Simulation summary

[r2SCAN] tetragonal YOCl: cell volume per atom = 17 Å3/atom [experimental value: volume = 16.75 Å³/atom (diffraction)]
[HSE06@PBE] Mg₂ZnO₃ in P3̄m1, -0.8% (0001) biaxial strain: theoretical minimum vertical band gap = 5.154 eV
[TPSS] ordered Ta₀.₄Nb₀.₆N in C2/m (remark: doubtful: it includes the strain energy of another functional's geometry): formation energy from the elements = -1.0 eV atom⁻¹
[revTPSS] PbCdSSe in R3m, +1% [0001] uniaxial strain: cell volume per atom = 25 Å3/atom
[r2SCAN+SOC] ordered In₀.₅Ga₀.₅Te in I222, +1% (010) biaxial strain: energy relative to the unstrained structure = 0.886 meV atom⁻¹, direction-averaged in-plane stress σip (positive for tension) = 0.439 GPa
[PET-OMat-S (machine-learned potential)] AlN in Fm3̄m: Voigt–Reuss–Hill shear modulus = 187.5 GPa, Young's modulus (Voigt–Reuss–Hill average) = 441.3 GPa, second-order elastic constant C11 = 378.7 GPa, second-order elastic constant C12 = 151.8 GPa, second-order elastic constant C44 = 262.6 GPa, Poisson's ratio (Voigt–Reuss–Hill average) = 0.177 [experimental value: AlN (P63mc): shear modulus = 137 GPa (ceramic, 298 K), Young's modulus = 340 GPa (98% AlN ceramic), Poisson's ratio = 0.238 (ceramic, hot pressed, 1% porosity)]
[LAK] rutile HfO₂ in P4₂/mnm: me* = 0.78 m_0
[PET-OMAD-S (machine-learned potential)] GeSb in Fm3̄m, +1% (001) biaxial strain: cell volume per atom = 24 Å3/atom
[LDA] HgTe in P3221: cell volume per atom = 29 Å3/atom [experimental value: HgTe (F-43m): volume = 33.50 Å³/atom (diffraction)]
[PBEsol] wurtzite InN in P6₃mc, +3.6% shear, axes [0001] and [11̄00] (remark: without LO-TO splitting): ω_max(Γ) = 560 cm-1 [experimental value: InN (F-43m): highest zone-centre phonon = 457 cm⁻¹ (film, Raman scattering)]
[revPBE] GeZr₂O₆ in Immm: me* = 0.53 m_0
[revTPSS] Ge₅HfN₈ in I4̄: theoretical minimum vertical band gap = 1.155 eV
[rev-vdW-DF2] MnNiCl₂I₂ in Cm: cell volume per atom = 26 Å3/atom
[r2SCAN] Hf3AlC2 MAX phase in P63/mmc: formation energy from the elements = -1.0 eV atom⁻¹
[PET-OMAD-S (machine-learned potential)] ordered Ga₀.₅Al₀.₅N in R3̄m: Voigt–Reuss–Hill shear modulus = 159.8 GPa, Young's modulus (Voigt–Reuss–Hill average) = 395.9 GPa, second-order elastic constant C11 = 524.3 GPa, second-order elastic constant C12 = 134.2 GPa, second-order elastic constant C13 = 96.17 GPa, second-order elastic constant C33 = 572.3 GPa
[LDA] KLaTiO₄ in P4/nmm, at a pressure of 5 GPa: cell volume per atom = 13 Å3/atom [experimental value: KLaTiO4 (P4/nmm) at ambient pressure: volume = 14.20 Å³/atom (298 K, diffraction)]